## Sr5La5CuNi4O20 (P1)
r2SCAN results
remark: the magnetic order is undecided
largest atomic moment: 1.02 μB
magnetisation: 0.05 T
size of the spin polarisation at Fermi level: 100 %

## silicon monotelluride (SiTe) (R3m, #160), (11-26) surface plane
r2SCAN+rVV10 results
surface energy: 0.43 J/m²

## monazite-type strontium selenate
HSE06 results
volume: 14.8 Å³ per atom
measured: volume = 14.52 Å³/atom (diffraction)

## NbCrI6 (P-31m, #162)
r2SCAN results
shear modulus: 4 GPa
Young's modulus: 11 GPa

## perovskite VHoO3
r2SCAN+rVV10 results
energy of formation: -3.40 eV per atom

## Bi4GeS7 (P-3m1, #164)
HSE06 results
theoretical least direct gap: 1.11 eV

## Al3Ag2Ba (P6/mmm, #191)
r2SCAN results
volume: 21.5 Å³ per atom

## TaLiTeO6 (R3, #146), (11-26) surface plane
r2SCAN+rVV10 results
surface energy: 1.57 J/m²

## dihafnium selenide (Hf2Se) (P6_3/mmc, #194)
r2SCAN results
shear modulus: 73 GPa
Young's modulus: 184 GPa

## TaSc2B6 (P6/mmm, #191)
r2SCAN+rVV10 results
shear modulus: 248 GPa
Young's modulus: 554 GPa

## L12 AgPt3 (Pm-3m, #221), (110) surface plane
r2SCAN results
work function: 5.12 eV

## thallium hexafluorogermanate (Tl2GeF6) (Fm-3m, #225)
r2SCAN results
volume: 17.2 Å³ per atom